Simulation summary

PBE gives the (110) surface plane of NiCoSi [F-43m] (9.5 Å thick layer) an electron work function of 4.69 eV.
LDA predicts that the (001) surface plane of β-antimony(III,V) oxide [C2/c] (3.9 Å thick layer) has an electron work function of 6.32 eV.
WC gives the (001) surface plane of NiCo2Si6 [Immm] (22.5 Å thick layer) an electron work function of 4.88 eV.
PW91 predicts that the (001) surface plane of rock-salt zirconium mononitride [Fm-3m] (6.8 Å thick layer) has an electron work function of 2.21 eV. In experiments on ZrN (Fm-3m), the work function is 3.9 eV.
PBEsol predicts that the (100) surface plane of Rh2NdSi2 [I4/mmm] (6.0 Å thick layer) has an electron work function of 4.10 eV.
HSE06 predicts that the (010) surface of ZrPtSi [Pnma] (7.8 Å film) (remark: doubtful: the k-mesh, or the interpolation on it, may be too coarse) has an electron work function of 4.48 eV.
PBE predicts that the (110) surface plane of L10 iron palladium [P4/mmm] (7.7 Å thick layer) has an electron work function of 4.54 eV.
PW91 predicts that the (11-20) surface of TaNbC2 [P-6m2] (7.6 Å film) has an electron work function of 3.84 eV.
PBE+rVV10L predicts that a two-dimensional structure of TaGaTe4 [P2/m] (1-layer slab) has an electron work function of 4.81 eV.
rSCAN gives a slab cut parallel to the (010) plane of cobalt monoboride (~11 Å thick, outermost B replaced by P) an electron work function of 5.24 eV.
LDA predicts that Sb incorporated on the Ti sublattice (SbTi) in a sheet of titanium(IV) telluride (x_Sb = 8.33%) has an electron work function of 5.00 eV.
PBE gives the (0001) surface plane of Ti3Se4 [P63/m] (3.6 Å thick layer) an electron work function of 4.65 eV.
AM05 gives the (100) surface plane of MoNb [Cmmm] (9.6 Å thick layer) an electron work function of 3.20 eV.
r2SCAN+rVV10 predicts that the (110) surface plane of TaHfB2 [P4/mmm] (4.7 Å thick layer) has an electron work function of 4.95 eV.
revPBE+D3(BJ) gives the (10-10) surface plane of ordered Sn0.5Ge0.5 [P-3m1] (H-passivated thin film, t = 7.4 Å) an electron work function of 4.10 eV.
r2SCAN+SOC gives the (010) surface plane of MnP-type platinum monosilicide (5.5 Å thick layer) an electron work function of 4.89 eV. Measurements on PtSi (Pnma) find a work function of 4.97 eV.
PBE+rVV10L gives the (110) surface plane of AlNiReLu [F-43m] (4.4 Å thick layer) an electron work function of 3.16 eV.
PBEsol predicts that a slab cut parallel to the (0001) plane of Fe3Re (~10 Å thick ({0001} of the parent hexagonal lattice), outermost Fe replaced by Os) (remark: doubtful) has an electron work function of 5.43 eV.
PBE predicts that the (010) surface plane of PtTiSi2 [Pmc21] (19.9 Å thick layer) has an electron work function of 4.67 eV.
rVV10 predicts that a two-dimensional structure of MoNbS4 [Cm] (1-layer slab) has an electron work function of 6.15 eV.
PBEsol gives the (010) surface plane of CrMoW2N4 [Cm] (7.1 Å thick layer) an electron work function of 4.55 eV.
LDA predicts that the (100) surface plane of Pd2SrAs2 [I4/mmm] (8.7 Å thick layer) has an electron work function of 4.18 eV.
optB86b-vdW gives Sb incorporated on the Te sublattice (SbTe) (6-fold site) in a sheet of bismuth(III) telluride (1 out of 21) an electron work function of 5.43 eV.
r²SCAN predicts that the (0001) surface plane of alpha-titanium (9.2 Å thick layer) has an electron work function of 4.56 eV. When the (0001) surface of Ti (P63/mmc) is measured, the work function is 4.45 eV ((0001) face).
PBE gives the (11-20) surface plane of strontium digermanide [P-3m1] (8.4 Å thick layer) an electron work function of 3.54 eV.
PBEsol gives the (110) surface plane of Ru2NbTi [Fm-3m] (8.7 Å thick layer) an electron work function of 4.53 eV.
PBEsol gives the (010) surface plane of NbZrHfN3 [Imm2] (6.7 Å thick layer) an electron work function of 2.46 eV.
r²SCAN gives the (010) surface of HfNiGeSi [P21/m] (7.3 Å film) an electron work function of 4.46 eV.
PBE+D3(BJ) gives a two-dimensional structure of VPBr [P3m1] (thickness of 3 layers) (remark: doubtful) an electron work function of 5.07 eV.
revPBE predicts that the (110) surface plane of Pd2CoMn [Pmmm] (6.7 Å thick layer) has an electron work function of 4.48 eV.
vdW-DF-C09 predicts that a neutral Te vacancy defect (VTe) in a sheet of silicon ditelluride (36 atoms/cell) has an electron work function of 4.85 eV.
PBE predicts that the (110) surface plane of half-Heusler MnNiSb [F-43m] (4.2 Å thick layer) has an electron work function of 4.36 eV.